[r²SCAN] hexagonal ScVSe₂Te₂ [P6̄m2]: net moment = 0.23 μB/atom
[MACE-MPA-0 (machine-learned potential)] Cd3HgS2Se2 [Pmm2] (remark: without LO-TO splitting): top optical phonon = 251 cm-1
[PET-OMAD-S (machine-learned potential)] orthorhombic ZrMoCSn [Pmm2] (remark: without LO-TO splitting): top optical phonon = 665 cm-1
[PET-OMat-S (machine-learned potential)] beta-quartz SiO₂: volume = 14.0 Å³/atom; vs experiment: volume = 13.23 Å³/atom (diffraction)
[GGA-PBE] trigonal KNaCl₂ [P3̄m1], -0.75% biaxial strain in the (0001) plane: lowest optical phonon at the zone centre (negative if imaginary) = 93.48 cm⁻¹, mean electronic relative permittivity = 2.408
[LDA] orthorhombic TaWRu₂ [Pmmm], at 5 GPa: volume = 14.6 Å³/atom
[SevenNet-l3i5 (machine-learned potential)] Pb₂SSe, two-dimensional crystal (remark: without LO-TO splitting): top optical phonon = 230 cm-1
[GGA-PBE] cubic Ni [Fm3̄m]: density of states within about 0.2 eV of the Fermi level = 1.674 states/eV per atom, mean Fermi velocity = 2.844 10⁵ m/s, spin polarisation near the Fermi level = -79.24 %, largest spin moment on one atom = 0.702 μB; vs experiment: ordered moment = 0.6 μB (fcc, for Ni, 0 K, neutron diffraction)
[GGA-PBE] rhombohedral YAlO₃ [R3̄c], +1% biaxial strain in the (0001) plane: lattice constant a = 5.352 Å, lattice constant c = 12.68 Å, density = 5.191 g/cm³, mean distance to the nearest neighbour = 1.986 Å, shortest distance from Y to its first shell of neighbours = 2.257 Å, longest distance from Y to its first shell of neighbours = 2.257 Å; vs experiment: unstrained YAlO3 (orthorhombic perovskite, Pnma): density = 5.35 g/cm³
[HSE] SnGeSe₂, two-dimensional crystal, +2% biaxial strain in its plane: calculated smallest direct gap = 1.549 eV
[LDA] monoclinic WMoO₆ [P2₁/m], +3% biaxial strain in the (001) plane: energy relative to the unstrained cell = 21.43 meV/atom, mean in-plane stress, positive in tension = 8.352 GPa
[r2SCAN0] PbZn5S3Se3 [Cm]: calculated smallest direct gap = 3.611 eV
[WC] orthorhombic Ni₃Cu [Cmmm]: calculated band gap = 0.00 eV
[GW (G0W0@PBE)] monoclinic TaNbO₅ [Pm], at 4 GPa: calculated smallest direct gap = 4.353 eV
[SevenNet-l3i5 (machine-learned potential)] ZrMoSi4 [P2], +1.6% uniaxial strain along [001], other dimensions held: energy relative to the unstrained cell = 2.367 meV/atom, uniaxial stress, positive in tension = 3.006 GPa
[GGA-PBE] cubic MgAu₂ [Fd3̄m]: calculated band gap = 0.00 eV
[rev-vdW-DF2] rhombohedral AuIn₂Sn₂Sb [R3m], +2.4% biaxial strain in the (0001) plane: density of states within about 0.2 eV of the Fermi level = 0.489 states/eV per atom, mean in-plane stress, positive in tension = 0.632 GPa
[PBE0] LaYO3 [P-3m1]: calculated band gap = 5.91 eV
[BLYP] Se [Pm-3m]: density of states within about 0.2 eV of the Fermi level = 0.574 states/eV per atom, mean Fermi velocity = 14.51 10⁵ m/s
[r²SCAN] Sc5InN6 [P2/m], -1% uniaxial strain along [010]: volume = 11.5 Å³/atom
[r²SCAN] RuNiGe4 [R-3m], +2% biaxial strain in the (10-10) plane: volume = 16.3 Å³/atom
[GW (G0W0@PBE)] trigonal MgZnO₂ [P3m1], +2.4% biaxial strain in the (0001) plane: calculated smallest direct gap = 3.279 eV; vs experiment: MgZnO2 (alloy, P63mc): band gap = 4.5 eV (film)
[GGA-PBEsol] Zr2SiN4 [Pm]: volume = 14.6 Å³/atom
[rev-vdW-DF2] trigonal VMo₃Se₅Te₃ [P3m1]: largest spin moment on one atom = 0.794 μB
[HSE06@PBE] W₃S₅Se, two-dimensional crystal, +1.5% uniaxial strain along a shortest lattice vector: calculated band gap = 2.21 eV
[LDA] hexagonal WN [P6₃mc]: density = 14.47 g/cm³, mean distance to the nearest neighbour = 1.974 Å, lattice constant a = 2.872 Å, lattice constant c = 6.356 Å, shortest distance from W to another atom = 1.974 Å; vs experiment: WN (phase not stated): density = 15940 kg/m³
[PBE+D3(BJ)] monoclinic NbW₃S₅Se₃ [Pm], +2.25% biaxial strain in the (001) plane: volume = 19.3 Å³/atom
[TPSS] trigonal Hg₂SSe [P3m1]: volume = 28.9 Å³/atom
[r²SCAN] Hg2ClI [I4mm]: lattice constant a = 4.853 Å, lattice constant c = 11.35 Å, density = 7.000 g/cm³, mean distance to the nearest neighbour = 2.561 Å
[GGA-PBEsol] rhombohedral Ge₂Si₃C₃Sn₂ [R3m], +1% biaxial strain in the (0001) plane: energy relative to the unstrained cell = 2.401 meV/atom, mean in-plane stress, positive in tension = 2.306 GPa
[GGA-PBEsol] monoclinic Ru₂Ni₆GeSi₃ [Pm]: density = 8.568 g/cm³, mean distance to the nearest neighbour = 2.333 Å, lattice constant a = 5.100 Å, lattice constant b = 3.716 Å, lattice constant c = 7.274 Å, β of the conventional cell = 90.79 °
[LDA] trigonal In₂AlAs₃ [P3m1]: volume = 25.7 Å³/atom